Simulation summary

We ran BLYP+D3 on P1 S3 Zn1 in C2/m and found that its calculated energy band gap is 2.2 eV. Measurements on it find a band gap of 3.5 eV.
We ran PBE+rVV10L on neutral V<sub>Ge</sub> (site 1 of 2) in Ge3 O8 Si1 in C2/m (48-atom host supercell) and found that its calculated maximum bandgap in the neighbourhood of the Fermi energy is 2.266 eV and its calculated occupied-unoccupied gap is 0.000 eV.
We ran r²SCAN+rVV10 on a neutral W vacancy (site 4 of 4) in W4SeTe7 in P3m1 (36-atom cell) (remark: doubtful) and found that its net μ<sub>spin</sub> per cell is 0.262 μB and its largest on-site spin moment is 0.162 μB.
When a 2D sheet of Bi1 Sb1 Se2 Te1 in R3m (number of layers: 1) is calculated with r²SCAN+rVV10, the ionization energy is 5.8 eV.
When Cu1 O3 Sn2 in P4/nmm is calculated with rev-vdW-DF2, the cell volume per atom is 17 Å3/atom.
When O8 Si2 Sn1 Zr1 in Pmmm is calculated with MACE-MPA-0 (machine-learned potential), the cell volume per atom is 11 Å3/atom.
When Al1 Ga1 P2 in P-4m2 is calculated with GFN1-xTB (tight binding), the highest Gamma-point phonon wavenumber of the calculated cell is 368.5 cm-1 and the E<sub>mix</sub> (ref. GaP and AlP, both F-43m) is -46.38 meV/atom.
When neutral F<sub>i</sub> in rutile-type SiO<sub>2</sub> (24-atom cell, O-rich growth conditions) is calculated with PBE, the E<sub>f</sub> is 5.4 eV.
We ran PBE on neutral V<sub>Pd</sub> in Pd1 Se2 in Pa-3 (24-atom cell, Se-rich growth conditions) and found that its E<sub>f</sub> is 0.0 eV.
We ran SevenNet-0 (machine-learned potential) on Ge1 Mo1 Si3 W1 in Cm and found that its G<sub>Hill</sub> is 57.16 GPa, its VRH Young's modulus is 156.6 GPa and its ν (Hill average) is 0.369.
When TiTaC2 in R-3m is calculated with PBE, the near-Fermi-level density of states (DOS, window half-width ≈ 0.2 eV) is 0.290 states/eV per atom and the mean carrier speed at the Fermi energy is 6.919 10⁵ m/s.
We ran PBEsol on the (001) facet of rutile GeO<sub>2</sub> (5.8 Å thick film) and found that its EA is 5.8 eV.
We ran r2SCAN on Ge1 Si3 Ti2 in P2/c and found that its unit-cell parameter a is 4.837 Å, its unit-cell parameter b is 8.327 Å, its lattice constant c is 4.932 Å and its conventional-cell β is 119.3 °.
We ran MACE-MPA-0+D3(BJ) (machine-learned potential) on Cd1 Se1 in P4/nmm and found that its C<sub>44</sub> is 14.06 GPa.
We ran PBE on Cd1 Pb1 S1 Te1 in R3m and found that its ΔH<sub>f</sub> is -0.4 eV per atom.
We ran LDA on the (110) facet of B1 YN (8.7 Å thick film) (remark: doubtful: it includes the strain energy of another functional's geometry) and found that its specific surface energy is 2.7 J/m2.